When LaH2F (space group P6/mmm) is calculated with HSE06@PBE, the calculated band gap is 3.25 eV.
When Bi7Br3 (space group C2/m) (under an applied pressure of 2 GPa) is calculated with DFT-PBEsol, the longest distance from Br to its first shell of neighbours is 3.228 Å and the change in volume is -5.035 %.
We ran SevenNet-l3i5 (machine-learned potential) on InGaPAs (space group P3m1) (+1% biaxial strain in the (0001) plane) and found that its energy relative to the unstrained cell is 1.773 meV/atom and its mean in-plane stress, positive in tension is 1.119 GPa.
When ordered SnS0.25Se0.75 (space group P4/mmm) (lattice fixed to that of Ge4SSe3) is calculated with DFT-r2SCAN, the calculated band gap is 0.00 eV. In the lab, unstrained SnS0.25Se0.75 (alloy, Pnma) shows a band gap of 0.94 eV (300 K).
When ordered NiGe0.5Si0.5 (space group Pmn21) (uniaxial strain ∥ [100]: -3.6%, transverse dimensions constant) is calculated with SevenNet-0 (machine-learned potential), the energy relative to the unstrained cell is 9.227 meV/atom and the uniaxial stress, positive in tension is -6.628 GPa.
When Cr2Te3 (space group R-3) (uniaxial strain ∥ [0001]: +3.6%, transverse dimensions constant) is calculated with DFT (LDA), the largest spin moment on one atom is 2.584 μB, the energy relative to the unstrained cell is 5.912 meV/atom and the uniaxial stress, positive in tension is 2.424 GPa. In experiments on unstrained Cr2Te3 (P-31c), the ordered moment is 2.1 μB (for Cr, neutron diffraction).
We ran DFT-r2SCAN on HfMoN2 (space group P-6m2) (remark: doubtful: it includes the strain energy of another functional's geometry) and found that its formation energy is -0.94 eV/atom.
We ran SevenNet-0 (machine-learned potential) on GeS12Si2Sn3 (space group P1) and found that its formation energy is -0.37 eV/atom.
We ran DFT-PBE on NiPtW (space group Imm2) and found that its calculated band gap is 0.00 eV.
We ran DFT-PBE on rock-salt AgCl (space group Fm-3m) (+3% biaxial strain in the (110) plane) and found that its calculated smallest direct gap is 2.764 eV. Experimentally, unstrained AgCl (Fm-3m) has a smallest direct gap of 5.1 eV (roughly, at an unstated temperature, from the absorption edge).
When ordered Cd0.5Zn0.5Se (space group Pmc21) (lattice fixed to that of CdZnS2) is calculated with DFT-PBE, the mean distance to the nearest neighbour is 2.418 Å and the mean distance from the Se site to its 4 nearest neighbours is 2.466 Å.
When N2OSi2 (space group Cmc21) (+2% uniaxial strain parallel to [010]) is calculated with HSE06@PBE, the calculated smallest direct gap is 6.357 eV.
When α-Si2W (biaxial ε_∥ = -1%, (100) plane) is calculated with DFT-PBEsol, the density of states within about 0.2 eV of the Fermi level is 0.083 states/eV per atom, the energy relative to the unstrained cell is 4.858 meV/atom and the mean in-plane stress, positive in tension is -5.668 GPa.
We ran rSCAN on ordered PtPdGe0.5Si1.5 (space group Pm) (remark: doubtful: it includes the strain energy of another functional's geometry) and found that its formation energy is -0.55 eV/atom.
We ran SCAN on orthorhombic OsB2 (space group Pmmn) (remark: doubtful: it includes the strain energy of another functional's geometry) and found that its formation energy is -0.20 eV/atom.
When Co2Cu7Fe3 (space group P-4m2) is calculated with MACE-MPA-0 (machine-learned potential), the formation energy is 0.15 eV/atom.
When cubic BaO3Sn (-0.5% uniaxial strain parallel to [111]) is calculated with vdW-DF2, the lowest optical phonon at the zone centre (negative if imaginary) is 103.7 cm⁻¹.
When CaO9Pb2Ta3 (space group P4/mmm) is calculated with DFT-PBE, the calculated band gap is 0.00 eV.
When NiSi4Ti (space group F222) (under an applied pressure of 10 GPa) is calculated with DFT-PBEsol, the density of states within about 0.2 eV of the Fermi level is 0.547 states/eV per atom.
We ran DFT-PBE on GeHfO4 (space group P21) and found that its mean distance from the Hf site to its 4 nearest neighbours is 1.951 Å.
When 4H-CGe is calculated with DFT-PBEsol, the static dielectric constant is 11.0.
We ran DFT-PBEsol on AgCo (space group P63/mmc) and found that its net magnetic moment is 0.85 μB/atom.
We ran DFT-r2SCAN on RbFeTe2 (space group C2/c) (-1.5% biaxial strain in the (100) plane) and found that its largest spin moment on one atom is 3.296 μB.
We ran DFT-PBEsol on Fe2Ni3Pt3 (space group P4mm) (+2% uniaxial strain parallel to [001]) and found that its net magnetic moment is 1.16 μB/atom.